First-principles data

formula & symmetry & system & theory & result & experiment \\
\hline
MgPt₅Si & P4/mmm & (112) surface & r2SCAN & surface energy 1.70 J/m2 & - \\
Mg2TeO5 & C2/c & - & r2SCAN+rVV10 & bulk modulus 144 GPa & - \\
Fe3AlSi2 & P4/mmm & (111) surface, no spin & r2SCAN & work function 4.73 eV & - \\
ZnInGaO₄ & P2₁/m & - & HSE06 & calculated least direct gap 3.21 eV; calculated band gap with spin-orbit coupling 2.86 eV; density 6.34 g/cm³; energy above competing phases 16 meV/atom & ZnInGaO4 (R-3m): band gap 3.27 eV (powder, optical gap); ZnInGaO4 (amorphous): density 5.9 g/cm³ (film, X-ray reflectivity); ZnInGaO4 (phase not stated): band gap 3.4 eV \\
Be₃₅CoSe₃₆ & P1 & - & r2SCAN & largest atomic moment 2.28 μB; magnetisation 0.00 T; lead of parallel spins over the best other order -4 meV per magnetic atom & - \\
Ni₆SiS₂ & I4̄m2 & - & r2SCAN & volume 12.1 Å³/atom & - \\
SrMg₂Ga₂N₄ & C2/m & - & an estimate of Ce³⁺'s light (r2SCAN+U ΔSCF and a learned potential's force constants) & estimated Stokes shift of Ce³⁺ 0.11 eV; estimated width of each of Ce³⁺'s two emission bands at 300 K 130 meV & - \\
TiMnFe4 & F-43m & neutral Fe vacancy, Fe-rich & r2SCAN & formation energy 2.19 eV & - \\